Computed values

Formula; Space group; Case; Functional; Remark; Result; expt.
cubic Li₂AuGe; #216; -; r²SCAN; -; lattice constant a 6.176 Å; a = 6.17 Å (diffraction)
LaIrIn2; Cmcm; axes a < c < b; r²SCAN; -; "lattice constant a 4.455 Å; lattice constant b 10.294 Å; lattice constant c 8.159 Å"; -
Al/Ta co-substituted rutile TiO₂ (1 Al and 1 Ta per 8 f.u., each replacing one Ti); -; coherent epitaxial (101) film on IrO₂, most stable of the arrangements tested, P1 structure, in the ideal rutile frame; LDA; "not checked against measurements; for one orientation of the dopants"; "lattice constant a 4.599 Å; lattice constant b 4.440 Å; lattice constant c 2.937 Å; volume per formula unit 29.98 Å³; largest deviation of a cell angle from 90° 0.4 degrees"; -
polar orthorhombic (Pca21) Hf0.5Zr0.5O2 with Ga on 6.25% of the cation sites and compensating vacancies on 1.56% of the O sites; -; (001) film at -3% biaxial strain, one quasi-random Hf15Zr15Ga2O63 cell; r²SCAN; not checked against measurements; "lattice constant a 5.106 Å; lattice constant b 4.887 Å; lattice constant c 5.171 Å"; -
A15 Nb₃Pt; #223; -; r²SCAN; the lattice has imaginary phonons at 295 K in one or more functionals; lattice constant a 5.172 Å; a = 5.153 Å
cubic PtIn₂; #225; -; r²SCAN; -; lattice constant a 6.4052 Å; a = 6.353 Å (fluorite)
lutetium-doped Al₀.₇₅Sc₀.₂₅N, rocksalt phase, doping level 4.17% of cation sites; -; unstressed, disorder represented by a single Al₃₄Sc₁₂Lu₂N₄₈ quasirandom cell; LDA; not checked against measurements; lattice constant a 4.172 Å; -
rutile TiO₂ supercell (16 formula units) with 1 Y substituting for Ti and 1 F for O; -; most stable configuration found, cell and ions fully relaxed, Cm symmetry, ideal rutile axes (a ≤ b); LDA; "not checked against measurements; the rutile cell can't hold a distortion that may lower it"; "lattice constant a 4.576 Å; lattice constant b 4.576 Å; lattice constant c 2.956 Å; volume per formula unit 30.95 Å³; largest deviation of a cell angle from 90° 0.1 degrees"; -
zinc-blende Al₀.₇₅Sc₀.₂₅N doped with 18.8% Be on the cation sublattice and compensated by 6.25% vacancies on the N sublattice; -; unstressed, disorder represented by a single Al₂₇Sc₁₂Be₉N₄₅ quasirandom cell; r²SCAN; not checked against measurements; lattice constant a 4.413 Å; -
layered hexagonal (held flat) Ga0.75Sc0.25N with Y on 4.17% of the cation sites; -; stress-free, one quasi-random Ga34Sc12Y2N48 cell; r²SCAN; not checked against measurements; "lattice constant a 3.447 Å; lattice constant c 4.613 Å"; -
cubic Na₃AgIn₂; #227; -; r²SCAN; -; lattice constant a 13.662 Å; a = 13.714 Å (diffraction)
polar orthorhombic (Pca21) Hf0.5Zr0.5O2; -; (011) film at 0% biaxial strain, one quasi-random Hf16Zr16O64 cell; LDA; not checked against measurements; "lattice constant a 5.198 Å; lattice constant b 4.997 Å; lattice constant c 5.014 Å"; -
polar orthorhombic (Pca21) HfO2 with Ca on 3.12% of the cation sites and compensating vacancies on 1.56% of the O sites; -; (001) film at +1% biaxial strain, one quasi-random Hf31CaO63 cell; r²SCAN+rVV10; not checked against measurements; "lattice constant a 5.288 Å; lattice constant b 5.071 Å; lattice constant c 5.033 Å"; -
wurtzite AlN with B on 16.7% of the cation sites, with the dopants filling whole columns along c; -; stress-free, Al40B8N48 cell; PBEsol; not checked against measurements; "lattice constant a 3.029 Å; lattice constant c 4.823 Å"; -
CrB-type YSi; #63; axis convention c < a < b; r²SCAN; -; "lattice constant a 4.285 Å; lattice constant b 10.562 Å; lattice constant c 3.841 Å"; a = 4.25 Å (on the paper's own axes)
Mg+Zr co-substituted rocksalt AlN (cation-site fractions: 25% Mg, 25% Zr); -; unstressed, disorder represented by a single Al₂₄Mg₁₂Zr₁₂N₄₈ quasirandom cell; PBEsol; not checked against measurements; lattice constant a 4.291 Å; -
Ba-doped polar orthorhombic HfO₂ (Pca2₁) with Ba on 3.12% of cation sites and charge-compensating vacancies on 1.56% of O sites; -; (001) film, in-plane biaxial strain +1%, a single quasi-random Hf₃₁BaO₆₃ configuration; LDA; not checked against measurements; "lattice constant a 5.254 Å; lattice constant b 5.028 Å; lattice constant c 4.990 Å"; -
antimony-doped GaN, rocksalt phase, doping level 8.33% of cation sites; -; unstressed, disorder represented by a single Ga₄₄Sb₄N₄₈ quasirandom cell; r²SCAN; not checked against measurements; lattice constant a 4.305 Å; -
Gd-doped layered hexagonal AlN (8.33% of cation sites, layers held flat); -; film constrained in plane to the (0001) net of the wurtzite phase, equibiaxial strain -2%, alloy modeled by one Al₄₄Gd₄N₄₈ SQS; PBEsol; not checked against measurements; "lattice constant a 3.113 Å; lattice constant c 4.688 Å"; -
perovskite GdScO3; -; (001) film at +1% biaxial strain, space group P21/m, pseudocubic axes a ≤ b; PBEsol; not checked against measurements; "lattice constant a 3.978 Å; lattice constant b 3.978 Å; lattice constant c 3.910 Å; volume per formula unit 61.81 Å³; mean bond angle at the anions that join octahedra 141.0 degrees; largest deviation of a cell angle from 90° 3.0 degrees"; -
Zn-Zr co-doped wurtzite Al₀.₇₅Sc₀.₂₅N with 2.08% Zn and 2.08% Zr on the cation sites; -; unstressed, disorder represented by a single Al₃₄Sc₁₂ZrZnN₄₈ quasirandom cell; PBEsol; not checked against measurements; "lattice constant a 3.238 Å; lattice constant c 5.007 Å"; -
perovskite SrHfO3 with 1 Si for Hf in 8 formula units; -; stress-free, space group R-3, pseudocubic axes a ≤ b ≤ c; PBEsol; not checked against measurements; "lattice constant a 4.022 Å; lattice constant b 4.022 Å; lattice constant c 4.022 Å; volume per formula unit 65.08 Å³; mean bond angle at the anions that join octahedra 160.9 degrees; largest deviation of a cell angle from 90° 0.1 degrees"; -